Te2SeSO8 (space group Cm) by MACE-MPA-0 (machine-learned potential) (remark: doubtful: the cell and its end members may not have kept one structure) → alloy formation enthalpy from the Ima2 parent compounds TeSO4 and TeSeO4 -1.165 meV atom⁻¹
SnRaCl3F3 (space group P1) by r2SCAN → ρ_calc 4.299 g/cm3, average nearest-neighbor distance 2.237 angstrom, lattice parameter a 5.902 angstrom, lattice parameter b 6.002 angstrom, lattice constant c 6.108 angstrom, mean shortest distance from F to any other atom 1.991 angstrom
PtSnZr2S8 (space group P3m1) by rVV10 → arithmetic mean of the Voigt and Reuss shear moduli 25.33 GPa, Hill-averaged Young's modulus 63.26 GPa, elastic stiffness constant C11 139.6 GPa, elastic stiffness constant C12 34.51 GPa, elastic stiffness constant C13 16.56 GPa
2H-SiC (space group P63mc), -0.8% uniaxial strain along [1-100] by rMGGAC → theoretical minimum direct band gap 4.833 eV; vs expt.: unstrained SiC (3C, F-43m): smallest direct gap 6.0 eV (298 K)
Zn3Mg2S2Se3 (space group R3m) by PET-OMat-S (machine-learned potential) → arithmetic mean of the Voigt and Reuss shear moduli 23.23 GPa, Hill-averaged Young's modulus 60.99 GPa, elastic stiffness constant C11 91.18 GPa, elastic stiffness constant C12 38.10 GPa, elastic stiffness constant C13 32.64 GPa, elastic stiffness constant C33 100.3 GPa
Ta2CaK2O7 (space group I4/mmm) by r²SCAN+D3(BJ) → lowest q = 0 optical phonon frequency ν_opt (minus sign if imaginary) -76.97 cm^-1, average high-frequency dielectric constant 3.843, zero-frequency electronic refractive index (directional average) 1.960, optical birefringence (extraordinary minus ordinary) -0.099
GaAuTe2 (space group I-42d), on the lattice of AgGaTe2 by PET-MAD-S 1.6 (machine-learned potential) → lowest q = 0 optical phonon frequency ν_opt (minus sign if imaginary) 10.07 cm^-1
WC-type MoP by HSE12s (remark: without LO-TO splitting) → highest Γ-point phonon frequency 429 cm^-1; vs expt.: highest zone-centre phonon 409 cm⁻¹ (single crystal, Raman at room temperature)
HgZnGe2O6 (space group R3) by GW (G0W0 from r²SCAN) → theoretical energy gap 2.48 eV
VGe2 (space group I4/mmm) by r2SCAN (remark: without LO-TO splitting) → highest Γ-point phonon frequency 246 cm^-1
Bi3AsSe3Te3 (space group R3m) by r²SCAN+D3(BJ) (remark: without LO-TO splitting) → highest Γ-point phonon frequency 193 cm^-1
L12 CuAu3, -3% uniaxial strain along [111] by PET-OMAD-S (machine-learned potential) (remark: without LO-TO splitting) → highest Γ-point phonon frequency 173 cm^-1
ZnHfO3 (space group R3c) by evGW@r²SCAN → theoretical minimum direct band gap 6.162 eV
Cr2MnMo6W3 (space group Imm2) by PBEsol → volume per atom 14.4 A^3/atom
Zn2Sc (space group P6/mmm) by LDA → lowest q = 0 optical phonon frequency ν_opt (minus sign if imaginary) 110.9 cm^-1
AlCuNiNb (space group P63mc) by PET-OMat-S (machine-learned potential) → volume per atom 14.1 A^3/atom
Ta3Ge5As (space group C2) by LDA → ΔE_f -0.30 eV/atom
Hg2Cd2Mg2TeS5 (space group C2) by PBEsol → ρ_calc 5.197 g/cm3, average nearest-neighbor distance 2.515 angstrom, lattice parameter a 5.935 angstrom, lattice parameter b 17.46 angstrom, lattice constant c 5.933 angstrom, lattice parameter β (conventional cell) 90.27 °
α-PtO2 (space group P63mc), -1% biaxial strain in the (0001) plane by LDA → volume per atom 11.0 A^3/atom
Cu3TlO2 (space group P2) by r2SCAN → volume per atom 16.1 A^3/atom
RuW2NbC4 (space group Cmm2) by PET-OMat-S (machine-learned potential) → lowest q = 0 optical phonon frequency ν_opt (minus sign if imaginary) 166.6 cm^-1
Al2P2SeS5 (space group Cm) by r²SCAN+D3(BJ) → volume per atom 23.0 A^3/atom
PbZnP2 (space group I-42d) by PBEsol+D3 → theoretical energy gap 0.00 eV
La6As2SbP3 (space group C2/m) by MACE-MPA-0 (machine-learned potential) → volume per atom 29.5 A^3/atom
VMoWC3 (space group P-6) by LDA (remark: doubtful: it includes the strain energy of another functional's geometry) → ΔE_f -0.18 eV/atom
GdTaO4 (space group P2/c), +4.5% shear strain between [010] and [100] by HSE06 → net magnetic moment μ 1.17 Bohr magnetons per atom; vs expt.: unstrained GdTaO4 (C2/c): saturation moment per atom 1.147 μB (powder, saturating magnetisation at 2 K and 9 T)
AuSr2As (space group R-3m) by r2SCAN → theoretical energy gap 0.49 eV
Sn2AgSb (space group R-3m) by PBEsol → DOS within ~0.2 eV of E_F 0.430 states/eV per atom, average v_F 9.495 10⁵ m/s, arithmetic mean of the Voigt and Reuss shear moduli 17.56 GPa, Hill-averaged Young's modulus 48.15 GPa, elastic stiffness constant C11 87.03 GPa, elastic stiffness constant C12 43.28 GPa
ilmenite TiCoO3 by PBEsol+DMFT → largest paramagnetic-state d-shell local moment at long times 2.845 μ_B, instantaneous d-shell moment (maximum over sites) 2.875 μ_B
AlScN2 (space group R3m) by HSE06+BSE → binding energy of the first direct exciton 0.563 eV, optical gap (lowest bright exciton) 3.443 eV, n(589 nm) with excitonic effects 2.415
Ga6P3As2Sb (space group P-4m2) by HSE06 → theoretical minimum direct band gap 1.392 eV
Pb3Sn3S4Se2 (space group P3m1) by B3PW91 → theoretical energy gap 0.87 eV